Calculated properties

According to r2SCAN meta-GGA, zinc-blende CuCl (F-43m) has a Hill-averaged Poisson ratio of 0.419, a polycrystalline longitudinal sound velocity of 4.047 km/s, a transverse elastic wave velocity in the polycrystal of 1.508 km/s and a θ_D^el of 190.2 K. In experiments on it, the Poisson's ratio is 0.396 (zincblende, Hill average from single-crystal stiffnesses, ultrasonic pulse), the longitudinal speed of sound is 3.512 km/s (zincblende, Hill average from single-crystal stiffnesses, ultrasonic pulse), the transverse speed of sound is 1.456 km/s (zincblende, Hill average from single-crystal stiffnesses, ultrasonic pulse) and the Debye temperature is 179 K.

According to DFT-LDA, cubic ScIr₂Ga (Fm3̄m, #225) has a Hill-averaged Poisson ratio of 0.304, a polycrystalline longitudinal sound velocity of 5.090 km/s, a transverse elastic wave velocity in the polycrystal of 2.700 km/s and a θ_D^el of 368.2 K.